Simulation summary

[r²SCAN] cubic Lu3Al5O12 [Ia-3d, cubic]: elastic shear modulus = 116 GPa, Young's modulus E = 291 GPa [lab value: shear modulus = 115 GPa (single crystal, from single-crystal elastic constants), Young's modulus = 287 GPa (single crystal, from single-crystal elastic constants)]
[r²SCAN] cubic ordered Hf0.125Ti0.875N [Fm-3m, cubic]: elastic shear modulus = 193 GPa, Young's modulus E = 474 GPa
[PBEsol] FeB2 [Pnma]: elastic shear modulus = 249 GPa, Young's modulus E = 597 GPa
[r²SCAN] hexagonal GaTaN2 [P6_3/mmc, hexagonal]: elastic shear modulus = 195 GPa, Young's modulus E = 481 GPa
[r²SCAN] monoclinic Ag2ZnGeTeS3 [Cm, monoclinic]: elastic shear modulus = 19 GPa, Young's modulus E = 50 GPa
[r²SCAN] monoclinic AuPO4 [C2/c, monoclinic]: elastic shear modulus = 19 GPa, Young's modulus E = 47 GPa
[r²SCAN+rVV10] CaAl2SnAs4 [I-42m]: elastic shear modulus = 17 GPa, Young's modulus E = 47 GPa
[r²SCAN+rVV10] monoclinic Nb2PdTe6 [C2/m, monoclinic]: elastic shear modulus = 17 GPa, Young's modulus E = 43 GPa
[PBEsol] cubic Ir3Sn7 [Im-3m, cubic]: elastic shear modulus = 72 GPa, Young's modulus E = 181 GPa
[r²SCAN] Cd3PI3 [Cmc21]: elastic shear modulus = 9 GPa, Young's modulus E = 24 GPa
[r²SCAN] tetragonal FePd2Pt5 [P4/mmm, tetragonal]: elastic shear modulus = 80 GPa, Young's modulus E = 215 GPa
[r²SCAN] tetragonal Er2Mg2Ru [I4/mmm, tetragonal]: elastic shear modulus = 34 GPa, Young's modulus E = 85 GPa
[r²SCAN] trigonal ScZr2N3 [P-3m1, trigonal]: elastic shear modulus = 169 GPa, Young's modulus E = 412 GPa
[r²SCAN] hexagonal ScZr [P-6m2, hexagonal]: elastic shear modulus = 41 GPa, Young's modulus E = 104 GPa
[r²SCAN] Gd2RhAl6Si4 [R-3m]: elastic shear modulus = 51 GPa, Young's modulus E = 129 GPa
[r²SCAN+rVV10] Sr3CeS7 [Imm2]: elastic shear modulus = 27 GPa, Young's modulus E = 69 GPa